Computed values

SeSn2Te in Pmn21, #31, uniaxial strain ∥ [100]: +1.6% by r2SCAN+rVV10 -> a-axis lattice constant 4.340 angstrom, cell parameter along the b axis 11.90 angstrom, cell parameter along the c axis 4.665 angstrom, ρ 6.118 g/cc, average nearest-neighbour interatomic distance 2.847 angstrom, minimum first-shell coordination distance d_min of Sn 2.731 angstrom
Ba2Bi2Mg in Cmc21, #36, uniaxial strain ∥ [010]: -2.4% by r2SCAN -> a-axis lattice constant 5.026 angstrom, cell parameter along the b axis 18.28 angstrom, cell parameter along the c axis 8.732 angstrom, ρ 5.935 g/cc, average nearest-neighbour interatomic distance 3.186 angstrom, minimum first-shell coordination distance d_min of Mg 2.954 angstrom
ZnTe in P6422, -1.2% biaxial strain in the (11-20) plane by HSE06 -> a-axis lattice constant 4.284 angstrom, cell parameter along the c axis 9.608 angstrom, ρ 6.230 g/cc, average nearest-neighbour interatomic distance 2.678 angstrom, minimum first-shell coordination distance d_min of Te 2.677 angstrom, maximum distance from Te to its first-shell neighbors 2.694 angstrom; vs measured: unstrained ZnTe (F-43m): density = 5.636 g/cm³ (300 K)
As2Ga5NSb2 in R3m, #160 by r2SCAN -> a-axis lattice constant 4.005 angstrom, cell parameter along the c axis 49.28 angstrom, ρ 5.502 g/cc, average nearest-neighbour interatomic distance 2.349 angstrom
C20H14S2 in P21/c, #14, P = 4 GPa by HSE06+D3 -> a-axis lattice constant 13.13 angstrom, cell parameter along the b axis 6.784 angstrom, cell parameter along the c axis 6.846 angstrom, ρ 1.749 g/cc, average nearest-neighbour interatomic distance 1.198 angstrom, minimum first-shell coordination distance d_min of C 1.078 angstrom
AuCuPtSc in Pmmm, #47, +1.5% (001) biaxial strain by r2SCAN (remark: doubtful) -> a-axis lattice constant 3.956 angstrom, cell parameter along the c axis 4.056 angstrom
IrCuAl2 in Cmme, -2.4% uniaxial strain along [010] by r2SCAN -> a-axis lattice constant 5.101 angstrom, cell parameter along the b axis 7.862 angstrom, cell parameter along the c axis 5.237 angstrom, ρ 9.796 g/cc, average nearest-neighbour interatomic distance 2.522 angstrom, minimum first-shell coordination distance d_min of Al 2.514 angstrom; vs measured: IrCuAl2 (Cmme): a = 5.065 Å (X-ray powder diffraction, on the paper's own axes)
Ni6Rh3TaV2 in C2/m, #12, +4.5% (100) biaxial strain by r2SCAN -> a-axis lattice constant 8.758 angstrom, cell parameter along the b axis 5.343 angstrom, cell parameter along the c axis 6.605 angstrom, ρ 10.14 g/cc, average nearest-neighbour interatomic distance 2.553 angstrom, minimum first-shell coordination distance d_min of Ta 2.565 angstrom
HfS3Te3Zr2 in Cm, #8 by r2SCAN+D3(BJ) -> a-axis lattice constant 19.71 angstrom, cell parameter along the b axis 3.786 angstrom, cell parameter along the c axis 6.531 angstrom, ρ 5.750 g/cc, average nearest-neighbour interatomic distance 2.645 angstrom, conventional-cell β 95.54 °
Hf3V2Se9Te in P3m1 by r2SCAN+rVV10 -> a-axis lattice constant 3.668 angstrom, cell parameter along the c axis 30.87 angstrom, ρ 6.810 g/cc, average nearest-neighbour interatomic distance 2.618 angstrom
CdGa4SSb4 in R3m, #160, uniaxial strain ∥ [11-20]: +2.4% by HSE06 -> a-axis lattice constant 4.317 angstrom, cell parameter along the c axis 52.42 angstrom, ρ 5.281 g/cc, average nearest-neighbour interatomic distance 2.580 angstrom, minimum first-shell coordination distance d_min of Ga 2.319 angstrom, maximum distance from Ga to its first-shell neighbors 2.667 angstrom
C3Cl3N3 in C2/c, #15, P = 8 GPa by HSE06+D3 -> a-axis lattice constant 12.18 angstrom, cell parameter along the b axis 6.962 angstrom, cell parameter along the c axis 6.496 angstrom, ρ 2.576 g/cc, average nearest-neighbour interatomic distance 1.437 angstrom, minimum first-shell coordination distance d_min of N 1.317 angstrom
Ba2TiSnO6 in P4/mmm, +0.75% uniaxial strain along [001] by r2SCAN -> a-axis lattice constant 4.066 angstrom, cell parameter along the c axis 8.175 angstrom, ρ 6.599 g/cc, average nearest-neighbour interatomic distance 2.176 angstrom, minimum first-shell coordination distance d_min of Sn 2.033 angstrom, maximum distance from Sn to its first-shell neighbors 2.118 angstrom
RhSn2 in Cmce, #64, +2% (010) biaxial strain by r2SCAN -> a-axis lattice constant 12.55 angstrom, cell parameter along the b axis 6.230 angstrom, cell parameter along the c axis 6.444 angstrom, ρ 8.971 g/cc, average nearest-neighbour interatomic distance 2.777 angstrom, minimum first-shell coordination distance d_min of Rh 2.775 angstrom; vs measured: unstrained RhSn2 (CoGe2 type): density = 9.39 g/cm³ (low-temperature form)
AgAuS2 in C2/m, #12, +1.5% (010) biaxial strain by r2SCAN+D3(BJ) -> a-axis lattice constant 7.654 angstrom, cell parameter along the b axis 3.495 angstrom, cell parameter along the c axis 6.673 angstrom, ρ 7.484 g/cc, average nearest-neighbour interatomic distance 2.389 angstrom, minimum first-shell coordination distance d_min of Au 2.372 angstrom
C8Si7Sn in R3m, #160, -1% (0001) biaxial strain by r2SCAN -> a-axis lattice constant 3.108 angstrom, cell parameter along the c axis 62.00 angstrom, ρ 3.951 g/cc, average nearest-neighbour interatomic distance 1.890 angstrom, minimum first-shell coordination distance d_min of C 1.835 angstrom, maximum distance from C to its first-shell neighbors 2.033 angstrom
rock salt cesium fluoride in Fm-3m, #225 by PBEsol -> a-axis lattice constant 5.948 angstrom, ρ 4.794 g/cc, average nearest-neighbour interatomic distance 2.974 angstrom; vs measured: a = 6.02 Å (293 K), density = 4.627 g/cm³ (NaCl structure)
MgFe4Ga3 in R-3m, at 8 GPa by PBEsol -> a-axis lattice constant 4.030 angstrom, cell parameter along the c axis 19.78 angstrom, ρ 8.183 g/cc, average nearest-neighbour interatomic distance 2.413 angstrom, mean radius of the first coordination shell around the iron site 2.561 angstrom
C6H16O4P2 in P-1, #2, P = 8 GPa by HSE06+D3 -> a-axis lattice constant 4.397 angstrom, cell parameter along the b axis 6.034 angstrom, cell parameter along the c axis 7.762 angstrom, ρ 1.870 g/cc, average nearest-neighbour interatomic distance 1.113 angstrom, minimum first-shell coordination distance d_min of C 1.087 angstrom; vs measured: C6H16O4P2 (P-1): a = 5.109, b = 6.242, c = 8.88 Å (single crystal, 294.2 K, single-crystal X-ray diffraction, on the paper's own axes)
barium metaniobate in Pmma, #51 by r2SCAN -> a-axis lattice constant 10.51 angstrom, cell parameter along the b axis 3.923 angstrom, cell parameter along the c axis 6.160 angstrom, ρ 5.483 g/cc, average nearest-neighbour interatomic distance 2.053 angstrom, minimum first-shell coordination distance d_min of Ba 2.796 angstrom; vs measured: BaNb2O6 (phase not stated): density = 5.44 g/cm³
Hf2Sn3Te10 in P-3m1, #164, +2% (0001) biaxial strain by r2SCAN+D3(BJ) -> a-axis lattice constant 4.132 angstrom, cell parameter along the c axis 33.01 angstrom, ρ 6.767 g/cc, average nearest-neighbour interatomic distance 2.936 angstrom, minimum first-shell coordination distance d_min of Sn 2.951 angstrom, maximum distance from Sn to its first-shell neighbors 2.956 angstrom
ZnCuAl4O8 in F-43m by r2SCAN -> a-axis lattice constant 8.078 angstrom, ρ 4.597 g/cc, average nearest-neighbour interatomic distance 1.915 angstrom, minimum first-shell coordination distance d_min of Cu 1.952 angstrom, maximum distance from Cu to its first-shell neighbors 1.952 angstrom
SrCaY4O8 in Amm2, -1.2% biaxial strain in the (001) plane by r2SCAN -> a-axis lattice constant 10.87 angstrom, cell parameter along the b axis 3.293 angstrom, cell parameter along the c axis 11.17 angstrom, ρ 5.078 g/cc, average nearest-neighbour interatomic distance 2.257 angstrom, minimum first-shell coordination distance d_min of Ca 2.304 angstrom
cubic potassium tantalate by HSE06 -> a-axis lattice constant 3.986 angstrom, ρ 7.027 g/cc, average nearest-neighbour interatomic distance 2.158 angstrom; vs measured: a = 3.989 Å (cubic perovskite), density = 7.022 g/cm³ (cubic perovskite, calculated from crystal structure)
FeRu3Al12 in Amm2, -0.75% biaxial strain in the (001) plane by r2SCAN -> a-axis lattice constant 6.421 angstrom, cell parameter along the b axis 9.028 angstrom, cell parameter along the c axis 9.133 angstrom, ρ 4.283 g/cc, average nearest-neighbour interatomic distance 2.403 angstrom, minimum first-shell coordination distance d_min of Al 2.347 angstrom
Co2GaGe in Fm-3m, +2.25% uniaxial strain along [111] by PBEsol -> a-axis lattice constant 5.729 angstrom, ρ 9.196 g/cc, average nearest-neighbour interatomic distance 2.463 angstrom, minimum first-shell coordination distance d_min of Co 2.462 angstrom, maximum distance from Co to its first-shell neighbors 2.538 angstrom, mean transverse normal strain -0.794 %
paraelectric thiourea (CH4N2S), uniaxial strain ∥ [001]: +2.4% by HSE06+D3 -> a-axis lattice constant 7.369 angstrom, cell parameter along the b axis 8.533 angstrom, ρ 1.432 g/cc, average nearest-neighbour interatomic distance 1.139 angstrom, minimum first-shell coordination distance d_min of S 1.705 angstrom, maximum distance from S to its first-shell neighbors 1.705 angstrom; vs measured: CH4N2S (Pnma): a = 7.657, b = 8.588, c = 5.485 Å (diffraction, on the paper's own axes)
CoScSi2Ta in C2/m, #12, +2% (010) biaxial strain by r2SCAN -> a-axis lattice constant 9.691 angstrom, cell parameter along the b axis 3.804 angstrom, cell parameter along the c axis 9.287 angstrom, ρ 7.549 g/cc, average nearest-neighbour interatomic distance 2.414 angstrom, minimum first-shell coordination distance d_min of Sc 2.642 angstrom
Ca2CdCo3 in R-3m, #166, parallel spins by PBEsol -> a-axis lattice constant 5.096 angstrom, cell parameter along the c axis 13.50 angstrom, ρ 6.061 g/cc, average nearest-neighbour interatomic distance 2.718 angstrom
Ag3F8Te in C222, #21 by PBEsol -> a-axis lattice constant 5.620 angstrom, cell parameter along the b axis 11.08 angstrom, cell parameter along the c axis 6.970 angstrom, ρ 4.614 g/cc, average nearest-neighbour interatomic distance 2.122 angstrom
GeBi2Sb2Te7 in P-3m1, -0.75% uniaxial strain along [11-20] by rev-vdW-DF2 -> a-axis lattice constant 4.343 angstrom, cell parameter along the c axis 23.91 angstrom, ρ 6.954 g/cc, average nearest-neighbour interatomic distance 3.055 angstrom, minimum first-shell coordination distance d_min of Bi 3.072 angstrom, maximum distance from Bi to its first-shell neighbors 3.254 angstrom
ScV2O6 in C2/m by r2SCAN -> a-axis lattice constant 10.04 angstrom, cell parameter along the b axis 3.452 angstrom, cell parameter along the c axis 7.038 angstrom, ρ 3.350 g/cc, average nearest-neighbour interatomic distance 1.779 angstrom, conventional-cell β 99.30 °